DFT results

With SevenNet-l3i5 (machine-learned potential), we obtain for Al₄PAsSb₂ (Pmm2) a wavenumber of the lowest-lying optical phonon at the Brillouin zone centre (negative if imaginary) of 65.55 cm-1.

Calculations on TaRuAl (Cmcm) with PBEsol yield an E_f of -0.39 eV per atom.

Calculations on Ga₂In₂PAs₃ (P3m1) with PBEsol+D3(BJ) yield a wavenumber of the lowest-lying optical phonon at the Brillouin zone centre (negative if imaginary) of 36.27 cm-1.

Calculations on zinc-blende beryllium monosulfide (-2% uniaxial strain along [110]) with r2SCAN+D3(BJ) yield a mean atomic volume of 14.1 Å3/atom.

With HSE06, we obtain for NbTi₂N₃ (Immm) a calculated bandgap of 0.00 eV.

Calculations on Cd₆Te₄SSe (Cm) with HSE06 yield a highest phonon frequency at q = 0 for the cell used in the calculation of 254.2 cm-1 and an E_mix (ref. Cd₆S₅Se and Cd₆Te₅Se, both P31m) of 7.012 meV/atom.

With SevenNet-l3i5 (machine-learned potential), we obtain for Ni5GaAs (P4/mmm) a single-crystal elastic constant C44 of 72.96 GPa, a polycrystalline Poisson's ratio ν (Hill average) of 0.367, a longitudinal sound speed in the polycrystalline material of 5.238 km s⁻¹, a transverse elastic wave velocity in the polycrystal of 2.403 km s⁻¹ and an elastic-constant Debye temperature T_D of 348.9 K.

Calculations on ZrGeO₄ (zirconium orthogermanate) (Cmmm) (+1.5% biaxial strain in the (001) plane) with PBEsol yield a calculated bandgap of 1.31 eV.

Calculations on Si₆CSn₂Ge₃ (C2) (-0.8% biaxial strain in the (001) plane) with HSE06 yield a calculated minimum vertical band gap of 0.487 eV.

Calculations on Pd3In (Pm-3m) (+1.6% uniaxial strain along [110], other dimensions held) with WC (remark: without LO-TO splitting) yield a highest Γ-point phonon frequency of 196 cm-1.

Calculations on HfSe2Cl2 (P-1) with rVV10 yield an average electron effective mass of 0.91 mₑ.

Calculations on GaCoZnSc (F4̄3m) with SevenNet-0 (machine-learned potential) yield a mean atomic volume of 14.6 Å3/atom.

Calculations on AlTe (R-3m) with PBE0 yield a calculated bandgap of 2.22 eV.

Calculations on CdBa₂Te₂F₂ (P4̄m2) with PBE0 (remark: without LO-TO splitting) yield a highest Γ-point phonon frequency of 252 cm-1.

With r2SCAN, we obtain for LiAg2Ge (Fm-3m) a density ρ of 7.607 g/cm^3, a ⟨d_NN⟩ of 2.756 Å, a length of lattice vector a of 6.365 Å and an average distance from the Ag site to its 8 nearest neighbors of 2.756 Å. In experiments on it, a = 6.326 Å (diffraction).

With HSE06, we obtain for Ti6C3N2 (C2/m) a near-Fermi-level density of states (DOS, window half-width ≈ 0.4 eV) of 0.276 states/eV per atom.

Calculations on CdPb₄STe₄ (R3m) with LDA yield a mean atomic volume of 29.3 Å3/atom.

With r2SCAN, we obtain for Zn₂CdSe₃ (P3m1) (at 4.5 GPa) (remark: without LO-TO splitting) a highest Γ-point phonon frequency of 249 cm-1.

With PBEsol, we obtain for Cs₂RbAs (Fm3̄m) a density ρ of 4.437 g/cm^3, a ⟨d_NN⟩ of 3.728 Å, a length of lattice vector a of 8.609 Å and an average distance from the Cs site to its 8 nearest neighbors of 3.728 Å.

With r2SCAN+SOC, we obtain for ZnPbS₂ (Pmn2₁) a mean atomic volume of 25.5 Å3/atom.

Calculations on Ga4BP4Sb (R3m) (at 12 GPa) with HSE12s yield a near-Fermi-level density of states (DOS, window half-width ≈ 0.2 eV) of 0.090 states/eV per atom.

Calculations on Hg₂Cd₂SSe₃ (P3m1) with Stillinger-Weber (force field) yield an incompressibility of 56 GPa.

Calculations on Ag₄TiMg (Cmmm) with r2SCAN+SOC yield a calculated bandgap of 0.00 eV.

Calculations on Ti2ZnN (Cmcm) with r2SCAN yield an E_f of -1.18 eV per atom.